DFT results

[PBE] Ge₂PtS₃Se₃, freestanding sheet (remark: doubtful): EA = 4.95 eV
[PBE] AlGa₂N₃ (space group #156), shear strain of +4.5% between the [1-100] and [0001] directions: theoretical lowest direct bandgap = 2.054 eV [expt.: AlGa2N3 (alloy, P63mc): band gap = 4.09 eV (film, photoluminescence peak)]
[HSE06] PdCs₂I₆ (space group #225), uniaxial [110] strain of +2%, laterally clamped: theoretical lowest direct bandgap = 0.576 eV
[LDA] Mn6ZnGeC2 (space group P4/mmm): V/N = 10.3 A^3/atom
[PET-OMat-S (machine-learned potential)] PdCoSi2 (space group Pmc21): bulk modulus K = 166 GPa
[TPSS] D022 Al₃Ta (space group #139), at the lattice parameters of TaGa₃: theoretical electronic band gap = 0.00 eV [expt.: unstrained Al3Ta (I4/mmm): band gap = 0 eV (metallic, no gap)]
[PBEsol] Sn2Ge2Se5S3, sheet: lattice parameter along the a axis = 7.264 Å, lattice parameter b = 12.58 Å, mean nearest-neighbor separation = 2.509 Å, thickness t measured between outermost atomic centres = 3.118 Å, smallest first-neighbour distance of sulfur = 2.425 Å, distance from sulfur to the furthest atom in its first coordination sphere = 2.577 Å
[PBE+U] NiCl₂, freestanding sheet, biaxially strained in plane by +1.2%: EA = 4.62 eV